Computed values

manganese bismuth (MnBi) [#194], (101̄0)-oriented surface, 11.2 Å thick film
functional: WC
net spin moment: 1.80 μB per atom

yttrium niobate (YNbO₄) [#13], (0 0 1)-oriented surface, 10.6 Å thick film
functional: PBE0@PBE
computed band gap: 6.20 eV
expt.: bulk YNbO4 (monoclinic fergusonite, C2/c): band gap = 4.56 eV (powder, 300 K, diffuse reflectance)

VNiSi [F-43m]
functional: WC
remark: doubtful: it includes the strain energy of another functional's geometry
heat of formation: -0.34 eV per atom

AlIn₄P₅ [#8]
functional: DFT (PBE)
computed width of the largest electronic gap close to E_F: 0.781 eV
computed highest occupied to lowest unoccupied eigenvalue gap: 0.781 eV
expt.: Al0.2In0.8P (P63mc): band gap = 1.8 eV (nanostructure, 300 K, broad cathodoluminescence peak assigned to the shell)